Calculated properties

[r2SCAN+rVV10] hexagonal Pr3TaO4I6 (P63/m) (remark: 4f levels left out): theoretical bandgap energy = 2.06 eV
[RPBE] monoclinic GdNiO2 (P21/m), (11-1) face, slab: large: O adsorption energy (RPBE) = 0.74 eV
[r2SCAN+rVV10] tetragonal AuIn3P2Te2 (P-4m2): shear modulus G = 21 GPa, modulus of elasticity = 56 GPa
[r2SCAN+rVV10] monoclinic Pb2WO5 (C2/m): atomic volume = 17.0 Å³ per atom
[r²SCAN] Hf2Ni3Si4 (Cmce): mass per unit volume = 8.98 g/cm^3, formation energy ΔE_cp relative to the most competing phases = -4 meV atom⁻¹, cohesive energy (E_coh) = 5.80 eV/atom, N(E_F) = 0.33 per eV per atom
[r2SCAN, against HSE06's band edges] β-Ga2O3, As_i center: defect donor level below the conduction band edge = 1.15 eV, depth of the deepest CTL from the closest band edge = 1.85 eV
[derived from HSE06, and from the study of doping limits (r2SCAN+rVV10, against HSE06's band edges)] rhombohedral Ca2SeS (R-3m): Fermi energy range ΔE_F between the two doping limits = 4.93 eV
[HSE06, as a correction to r2SCAN+rVV10] gamma-CuI, (100) face (remark: about 0.4 eV less on a face of like energy): IP_HSE06 = 5.97 eV, E_vac − E_C (HSE06) = 3.25 eV [measured: CuI (F-43m): ionisation energy = 6 eV (photoemission threshold), electron affinity = 3 eV]
[r²SCAN] orthorhombic YCu6Ga6 (Immm): bulk modulus K = 120 GPa
[r²SCAN] monoclinic Ba2CrO4 (P21/c), (110) face: γ_surf = 0.72 J/m²
[r²SCAN] orthorhombic Mn2ZnN (Cmcm): mass per unit volume = 6.65 g/cm^3, formation energy ΔE_cp relative to the most competing phases = 19 meV atom⁻¹, N(E_F) = 0.22 per eV per atom
[r²SCAN] orthorhombic NaCu3O2 (Ibam), (010) face: γ_surf = 0.44 J/m²
[r²SCAN] trigonal Sn3SiO8 (P3221): mass per unit volume = 4.55 g/cm^3, formation energy ΔE_cp relative to the most competing phases = 320 meV atom⁻¹, cohesive energy (E_coh) = 4.94 eV/atom
[HSE06] Li2BaSrH6 (P4/mmm): total magnetic moment per atom = 0.00 μ_B/atom
[r²SCAN] tetragonal NiCu2Zn (P4/mmm): bulk modulus K = 167 GPa
[r²SCAN] rhombohedral Bi3AsTe6 (R3m): total magnetic moment per atom = 0.00 μ_B/atom
[HSE06] HfS2 (R-3m): theoretical smallest direct band-gap energy E_g,dir = 2.71 eV, theoretical fundamental gap including spin–orbit effects = 1.88 eV [measured: HfS2 (1T octahedral layered, P-3m1): band gap = 1.96 eV]
[HSE06 with spin-orbit coupling where it matters, over all directions] tetragonal MgGa2SnN4 (I-42m): electron band mass = 0.19 mₑ
[r²SCAN] monoclinic Li2MgGeO4 (Pc): E_form = -2.36 eV/atom
[a fit to the RPA's screening (on r2SCAN's bands)] MgCdZn2S4 (Pc): inverse range of the dielectric screening = 1.25 Å⁻¹
[the study of adsorption in HSE06 (starting from r2SCAN's structures)] tetragonal LaRhPdGe2 (P4/nmm), (112) face: CO adsorption energy (HSE06) = -1.627 eV
[r2SCANh] tetragonal BiGa2S4 (P4/nnc): E_form = -0.73 eV/atom
[r2SCAN+rVV10] Ca2In (Pnma), (210) surface: work function = 3.15 eV
[r²SCAN] orthorhombic MgPdZn (Cmcm), (130) face: work function = 4.11 eV
[the study of a defect (r2SCAN, against HSE06's band edges)] chalcopyrite CuInSe2 (I-42d), interstitial S: ΔE_f of the defect at midgap under optimal growth conditions for its formation = 1.80 eV, interstitial E_f at E_F = E_g/2 (elemental chemical potential) = 1.63 eV
[r2SCAN+U] tetragonal NbMo2O6 (P42nm): theoretical smallest direct band-gap energy E_g,dir = 1.04 eV, theoretical fundamental gap including spin–orbit effects = 0.82 eV
[r2SCAN+rVV10] monoclinic TaS3 (C2/m): energy per unit area required to peel a layer from the bulk = 20.31 meV Å⁻²
[r2SCAN+U] triclinic Li4Mn3Ti2O10 (P-1): shear modulus G = 54 GPa, modulus of elasticity = 132 GPa
[PBEsol] orthorhombic W2Mo3Si3 (Ibam): total magnetic moment per atom = 0.00 μ_B/atom
[HSE06] monoclinic Nd2MgSnO6 (P21/c) (remark: 4f levels left out): theoretical bandgap energy = 5.91 eV
[r²SCAN] monoclinic MgSiO3 (C2/c): bulk modulus K = 107 GPa [measured: MgSiO3 (ilmenite): bulk modulus = 212 GPa (isothermal)]
[HSE06] monoclinic Ca3PbV12O32 (C2/m): mass per unit volume = 3.67 g/cm^3, formation energy ΔE_cp relative to the most competing phases = 16 meV atom⁻¹